Task: estimate the SevenNet-0 (machine-learned potential) result for tetragonal RuRhSn4 (I422).
Answer: cell volume per atom 20.3 Å³/atom

In experiments on CdAs2 (I4122), a = 7.954, c = 4.678 Å (tetragonal, 300 K) and the density is 5.88 g/cm³ (tetragonal).
Task: estimate the r²SCAN result for tetragonal CdAs2 (I4_122).
Answer: a 8.051 Å, lattice constant c 4.712 Å, mass density 5.704 g/cm3, mean distance to the closest neighbouring atom 2.537 Å and average distance d_avg from As to the 4 nearest atoms 2.584 Å

Task: estimate the PBEsol result for trigonal Ge3Si (P-3m1) (remark: doubtful: two programs disagree under PBEsol).
Answer: κ_ph ∥ c at 300 K 27.13 W/(m K)

Experimentally, BiNbO4 (P-1) has an optical gap of 3.36 eV (at an unstated temperature, by diffuse reflectance, on a polycrystal).
Q: What does HISS give for orthorhombic BiNbO4 (Cmc2_1) (under uniaxial strain of +2.25% in the [010] direction, other dimensions fixed)?
A: The theoretical direct band gap is 4.518 eV, the strain energy is 2.695 meV/atom and the axial stress under uniaxial loading (tensile positive) is 2.781 GPa.

Task: estimate the SevenNet-0 (machine-learned potential) result for tetragonal BaSrTa2N2Se4 (I4mm).
Answer: cell volume per atom 23.5 Å³/atom

Task: estimate the rev-vdW-DF2 result for tetragonal AgIn2SbTe2 (I-4m2).
Answer: cell volume per atom 35.7 Å³/atom

Q: What does r²SCAN give for BeCd6SeTe6 (R3m)?
A: The theoretical direct band gap is 1.021 eV.

Experimentally, WS2 (2H, P63/mmc) at ambient pressure has a band gap of 1.35 eV.
Q: What does rev-vdW-DF2 give for 2H-WS2 (P6_3/mmc) (P = 1.5 GPa)?
A: The theoretical bandgap energy is 0.85 eV.

Task: estimate the LDA result for BaIn2Ga2 (I4/mmm).
Answer: cell volume per atom 24.2 Å³/atom

Q: What does PBEsol give for hexagonal Sc2Si (P6_3/mmc) (remark: without LO-TO splitting)?
A: The ω_max(Γ) is 328 cm⁻¹.

Task: estimate the vdW-DF-C09 result for tetragonal Ti3MoWAl (I4/mmm) (remark: doubtful: it includes the strain energy of another functional's geometry).
Answer: formation energy -0.20 eV per atom

Task: estimate the WC result for tetragonal Y3Cu2Ag (P4/mmm).
Answer: cell volume per atom 21.1 Å³/atom